DFT results

| Compound | Space group | System | Theory | Cell volume per atom [A^3/atom] | experimental value |
|---|---|---|---|---|---|
| Ag$_{6}$ZnGa | P$\bar{6}$m2, hexagonal | - | CHGNet 0.3.0 (machine-learned potential) | 17.4 | - |
| HfTaMn2 | Cmmm | - | PET-OMat-S (machine-learned potential) | 15.0 | - |
| C$_{14}$H$_{10}$N$_{4}$O$_{4}$ | P$\bar{1}$, triclinic | P = 1 GPa | r2SCAN+D3(BJ) | 9.5 | C14H10N4O4 (P-1) at ambient pressure: volume 10.53 Å³/atom (298 K, diffraction) |
| Fe$_{3}$GaN | Cmcm, orthorhombic | under biaxial strain of +1% in the (001) plane | DFT-r2SCAN | 11.0 | - |